Calculated properties

We ran hybrid DFT (HSE06) on ordered CsSn<sub>2.5</sub>Si<sub>1.5</sub>B<sub>8</sub>N<sub>8</sub>F<sub>12</sub> in P1, triclinic and found that its energy of formation is -2.09 eV/atom.

When BeB<sub>2</sub>CN<sub>4</sub> in I-4, tetragonal is calculated with DFT (r2SCAN), the calculated least direct gap is 4.38 eV.

When ordered Mg<sub>0.5</sub>Cd<sub>0.5</sub>S in P3m1, trigonal is calculated with r²SCAN+rVV10, the energy of formation is -1.22 eV/atom.

When o-Zr<sub>3</sub>N<sub>4</sub> is calculated with hybrid DFT (HSE06), the calculated least direct gap is 2.02 eV, the calculated band gap with spin-orbit coupling is 2.01 eV, the density is 6.38 g/cm³ and the energy above competing phases is -17 meV/atom. Measurements on it find a band gap of 1.8 eV (optical absorption). Measurements on Zr3N4 (cubic Th3P4 type, I-43d) find a band gap of 1.6 eV (direct; spectroscopy combined with theory, soft X-ray spectroscopy). Measurements on Zr3N4 (phase not stated) find a density of 5.9 g/cm³.

We ran r²SCAN with independent particles and HSE06's gap, where absorption reaches 1 per μm on GaN3 in P-43m and found that its photon energy at which absorption reaches 1 per μm is 4.42 eV.

When ordered Ta<sub>3</sub>W<sub>0.5</sub>Mo<sub>2.5</sub>N<sub>4</sub>(001) surface in Pmm2, orthorhombic is calculated with DFT (r2SCAN), the surface energy is 1.39 J/m2.

When Hg<sub>2</sub>Mo<sub>2</sub>O<sub>7</sub> in P-1, triclinic is calculated with DFT-PBEsol, the shear modulus is 11 GPa and the Young's modulus is 28 GPa.

We ran hybrid DFT (HSE06) on InC<sub>3</sub>Br in R-3m, rhombohedral and found that its calculated least direct gap is 0.06 eV.

When langasite-type La<sub>3</sub>Ga<sub>5</sub>HfO<sub>14</sub> (temperature: 300) is calculated with Boltzmann equation in the hybrid HSE06, the mean lattice thermal conductivity at 300 K by the Boltzmann equation in HSE06 is 1.03 W/(m K), the lattice thermal conductivity in its worst direction at 300 K by the Boltzmann equation in HSE06 is 0.94 W/(m K), the ratio of the best direction's lattice thermal conductivity to the worst's at 300 K by the Boltzmann equation in HSE06 is 1.27, the mean width of the phonons, as a share of their frequency, in HSE06 at 300 K is 6.4 % and the share of the lattice thermal conductivity that is tunnelling between modes at 300 K by the Boltzmann equation in HSE06 is 57.52 %.

When Hf<sub>3</sub>Sb<sub>2</sub>O<sub>9</sub> in C2, monoclinic (element: O) is calculated with HSE06, with a core hole and no reference, the mean O 1s binding energy with a core hole in HSE06 is 528.24 eV.

When RaSnSeS2 in Cmcm is calculated with HSE06+D3, the net moment is 0.00 μB/atom.

We ran Boltzmann equation in r²SCAN on trirutile-type MgTa<sub>2</sub>O<sub>6</sub> (temperature: 300, grain: 20) and found that its mean lattice thermal conductivity at 300 K by the Boltzmann equation in r2SCAN is 6.32 W/(m K), its lattice thermal conductivity in its worst direction at 300 K by the Boltzmann equation in r2SCAN is 5.63 W/(m K), its ratio of the best direction's lattice thermal conductivity to the worst's at 300 K by the Boltzmann equation in r2SCAN is 1.18, its mean width of the phonons, as a share of their frequency, at 300 K by the Boltzmann equation in r2SCAN is 3.20 %, its share of the lattice thermal conductivity that is tunnelling between modes at 300 K by the Boltzmann equation in r2SCAN is 8.57 % and its mean lattice thermal conductivity in r2SCAN at 300 K in grains of 20 nm is 3.2 W/(m K).

We ran DFT (r2SCAN) on NbGaSi in I41/amd and found that its net moment is 0.00 μB/atom.

When Al<sub>2</sub>Si<sub>5</sub>C<sub>5</sub>N<sub>2</sub> in R3m, rhombohedral (temperature: 300, grain: 20) is calculated with Boltzmann equation in r²SCAN+rVV10, the mean lattice thermal conductivity at 300 K by the Boltzmann equation in r2SCAN is 244.44 W/(m K), the lattice thermal conductivity in its worst direction at 300 K by the Boltzmann equation in r2SCAN is 179.20 W/(m K), the ratio of the best direction's lattice thermal conductivity to the worst's at 300 K by the Boltzmann equation in r2SCAN is 1.55, the mean width of the phonons, as a share of their frequency, at 300 K by the Boltzmann equation in r2SCAN is 0.15 %, the share of the lattice thermal conductivity that is tunnelling between modes at 300 K by the Boltzmann equation in r2SCAN is 0.38 % and the mean lattice thermal conductivity in r2SCAN with dispersion forces at 300 K in grains of 20 nm is 29.4 W/(m K).

When LiHf<sub>2</sub>Ta<sub>3</sub>P<sub>6</sub> in P6<sub>3</sub>/mcm, hexagonal is calculated with DFT (r2SCAN), the density is 9.08 g/cm³, the energy above competing phases is 141 meV/atom, the cohesive energy is 5.84 eV/atom and the states at Fermi level is 0.09 per eV per atom.

We ran Boltzmann equation in PET-MAD, on a structure that the potential relaxed and DFT didn't on CuZn<sub>2</sub>GaTe<sub>4</sub> in I-42m, tetragonal (temperature: 300) and found that its share of the lattice thermal conductivity that is tunnelling between modes at 300 K by the Boltzmann equation in a learned potential is 0.76 %, its share of the heat-carrying phonons' scattering that is by four-phonon collisions at 300 K by the Boltzmann equation in a learned potential is 16.1 %, its free path beyond which half of the heat is carried at 300 K by the Boltzmann equation in a learned potential is 186.6 nm, its lattice thermal conductivity along a at 300 K by the Boltzmann equation in a learned potential is 12.85 W/(m K), its lattice thermal conductivity along b at 300 K by the Boltzmann equation in a learned potential is 12.85 W/(m K) and its lattice thermal conductivity along c at 300 K by the Boltzmann equation in a learned potential is 12.99 W/(m K).

We ran Slack's formula on r²SCAN's elastic constants on Ta<sub>2</sub>V<sub>4</sub>O<sub>9</sub> in P-3c1, trigonal and found that its lattice thermal conductivity at 300 K by Slack's formula is 2.8 W/(m K).

We ran HSE06, with r²SCAN's spin-orbit correction and a shift set by hand on La<sub>3</sub>In<sub>5</sub>O<sub>12</sub> in Ia-3d, cubic (wavelength: 213, thickness: 1200, diameter: 40, bias: 3, gap: HSE06, bands: semilocal, shift: 0.72) (remark: with an input set by hand) and found that its calculated band gap in the photodiode is 4.41 eV.

We ran r²SCAN+U on AlV<sub>7</sub>O<sub>16</sub> in C2/c, monoclinic and found that its bulk modulus is 201 GPa.

When LiHf3N4 in Pm-3m is calculated with DFT (r2SCAN), the energy of formation is -1.81 eV/atom.

We ran r²SCAN+rVV10 on Ga<sub>2</sub>GeSe in I-42d, tetragonal and found that its energy of formation is -0.34 eV/atom.

We ran r²SCAN+rVV10 on K2Ba2Te3 in R-3m and found that its volume is 40.5 Å³/atom.

When Sc<sub>2</sub>IrIn in Fm-3m, cubic is calculated with r²SCAN+rVV10, the energy of formation is -0.73 eV/atom.

We ran DFT (r2SCAN) on MgCo<sub>2</sub>O<sub>4</sub> in P2/m, monoclinic and found that its lattice thermal conductivity in its best direction at 300 K by the Boltzmann equation in r2SCAN is 48.39 W/(m K) and its ratio of the lattice thermal conductivity to the linear expansion at 300 K in r2SCAN is 4.46 MW/m.

We ran r²SCAN+U on Mg<sub>12</sub>HfV<sub>4</sub>O<sub>18</sub> in P2/m, monoclinic and found that its shear modulus is 119 GPa and its Young's modulus is 286 GPa.

We ran hybrid DFT (HSE06) on Li<sub>6</sub>MgU<sub>2</sub>O<sub>7</sub>N<sub>2</sub> in C2/m, monoclinic and found that its calculated least direct gap is 3.07 eV.

We ran DFT (r2SCAN) on YZrO<sub>3</sub> in C2, monoclinic and found that its shear modulus is 81 GPa and its Young's modulus is 209 GPa.

We ran a learned potential, at 300 K with vibrations, on a structure that the potential relaxed and DFT didn't on Ti2O3 in R-3c and found that its volume at 300 K with vibrations by a learned potential is 10.40 Å³ per atom. In experiments on Ti2O3 (R-3c), the volume is 10.44 Å³/atom (diffraction).

When HfSe<sub>5</sub> in Cmcm, orthorhombic is calculated with rev-vdW-DF2, the density is 6.12 g/cm³, the energy above competing phases is 15 meV/atom and the states at Fermi level is 0.00 per eV per atom.

We ran DFT (r2SCAN) on RaSiI in I-4, tetragonal and found that its density is 4.63 g/cm³, its energy above competing phases is 61 meV/atom and its cohesive energy is 3.62 eV/atom.

We ran HSE06 with spin-orbit coupling where it matters, averaged at 300 K, over all directions on NaSbSe<sub>2</sub> in Fd-3m, cubic (carriers: both) and found that its mean hole mass in HSE06 is 1.22 mₑ.

We ran DFT-PBEsol on YSc<sub>6</sub>Se<sub>8</sub> in Fm-3m, cubic and found that its volume is 20.9 Å³/atom.